First-principles data

Q: What does DFT-PBE give for Ge2 Mn1 Tb1 in Immm, No. 71?
A: The formation energy is -0.44 eV/atom.

Q: What does DFT-PBEsol give for Ge1 Sn1 in P6_3mc, No. 186?
A: The energy relative to the I-4m2 structure is -55.71 meV/atom.

Task: estimate the DFT-PBEsol result for cubic perovskite strontium cobaltite (under biaxial strain of +0.5% in the (001) plane).
Answer: volume 10.9 Å³/atom
Experiment gives unstrained SrCoO3 (Pm-3m) a volume of 11.23 Å³/atom (diffraction).

Task: estimate the PET-OMat-S (machine-learned potential) result for Co1 Fe1 Mn1 Ni1 in Pmmm, No. 47.
Answer: formation energy 0.03 eV/atom

Task: estimate the PET-OMAD-S (machine-learned potential) result for TiSiC2 in P3m1.
Answer: bulk modulus 181 GPa

Q: What does RPBE give for Ge1 S4 Si1 in I-4, No. 82?
A: The mean electron effective mass is 1.61 m_e.

Q: What does DFT-PBE give for Hf1 Si8 V3 in Amm2, No. 38?
A: The volume is 14.0 Å³/atom.

Task: estimate the DFT-PBEsol result for Mg1 Si2 in R-3m, No. 166 ([0001] axis strained uniaxially by +0.8%).
Answer: mean transverse strain -0.128 %

Task: estimate the vdW-DF-cx result for O5 Ti1 W1 in I4mm, No. 107 (under 1.5 GPa).
Answer: volume 17.3 Å³/atom

Q: What does EAM (force field) give for L10 PdPt?
A: The volume is 14.7 Å³/atom.

Q: What does DFT-r2SCAN give for Laves phase KBi2 (remark: doubtful)?
A: The density of states within about 0.2 eV of the Fermi level is 0.609 states/eV per atom.

Task: estimate the PET-MAD-S 1.6+D3(BJ) (machine-learned potential) result for Hf1 Li8 O6 in R-3, No. 148.
Answer: volume 8.6 Å³/atom

Task: estimate the DFT-PBE result for Ag1 Ta2 in P-3m1, No. 164.
Answer: calculated band gap 0.00 eV

Task: estimate the DFT-PBEsol result for WMnCo2P2 in Pmn21 (+2% biaxial strain in the (100) plane).
Answer: lattice constant a 3.459 Å, lattice constant b 5.915 Å, lattice constant c 6.798 Å, density 9.995 g/cm³, mean distance to the nearest neighbour 2.290 Å and shortest distance from Co to its first shell of neighbours 2.202 Å

Q: What does DFT-PBE give for Hg1 Se1 Te1 Zn1 in R3m, No. 160?
A: The density is 6.547 g/cm³, the mean distance to the nearest neighbour is 2.586 Å, the lattice constant a is 4.400 Å, the lattice constant c is 21.44 Å and the mean distance from the Hg site to its 4 nearest neighbours is 2.749 Å.

Q: What does DFT-r2SCAN give for Ag1 Cu1 In2 in Pmmm, No. 47?
A: The formation energy is 0.09 eV/atom.